DFT results

At the PBEsol level, Mn2YbGe2 (I4/mmm) (under biaxial strain of -1.6% in the (001) plane) (remark: not the ground state; 4f moments left out) shows a spin polarisation near the Fermi level of -14.51 %, a largest spin moment on one atom of 2.040 μB, an energy relative to the unstrained cell of 4.501 meV/atom and a mean in-plane stress, positive in tension of -2.416 GPa. In the lab, Mn2YbGe2 (I4/mmm) shows an ordered moment of 3.03 μB (for Mn, at 10 K, by neutron diffraction, on a powder).